Calculated properties

1. NaBiCl₄ [P1̄]: r2SCAN+rVV10 average volume per atom 25.5 A^3/atom
2. As₂SeS₂ [P2₁]: r2SCAN+rVV10 average volume per atom 25.4 A^3/atom
3. TlSbSe2 [R3m]: r²SCAN average volume per atom 29.2 A^3/atom [measured: TlSbSe2 (Cmmm): volume 28.21 Å³/atom (diffraction)]
4. KPtP [P6₃/mmc]: r²SCAN average volume per atom 23.9 A^3/atom
5. NiZn [Cmmm]: r²SCAN average volume per atom 11.6 A^3/atom [measured: NiZn (Pm-3m): volume 12.30 Å³/atom (diffraction)]
6. Lu2NiSn6 [Cmmm]: r²SCAN average volume per atom 23.5 A^3/atom [measured: volume 23.24 Å³/atom (diffraction)]
7. Rh₂In₉ [P2₁/c]: r²SCAN average volume per atom 21.9 A^3/atom
8. MgPt₂ZnSn₂ [P4̄m2]: GGA-PBEsol average volume per atom 19.9 A^3/atom
9. SnTaSe₂ [P6̄m2]: GGA-PBE average volume per atom 24.1 A^3/atom
10. CaSc₂P₂ [I4/mmm]: r²SCAN average volume per atom 23.4 A^3/atom
11. Ra₂Rh₅B₄ [Fmmm]: GGA-PBE average volume per atom 15.7 A^3/atom
12. BaNbO2N [Pma2]: HSE average volume per atom 13.8 A^3/atom
13. In₂S₃ [I4₁/amd]: r2SCAN+rVV10 average volume per atom 23.7 A^3/atom [measured: volume 23.49 Å³/atom (293 K, diffraction)]
14. Cs₂PdBr₆ [P3̄m1]: rev-vdW-DF2 average volume per atom 33.2 A^3/atom
15. Ca₂Pd [I4/mmm]: r²SCAN average volume per atom 28.4 A^3/atom
16. CdVO₂(PO₄) [P1]: r²SCAN average volume per atom 11.8 A^3/atom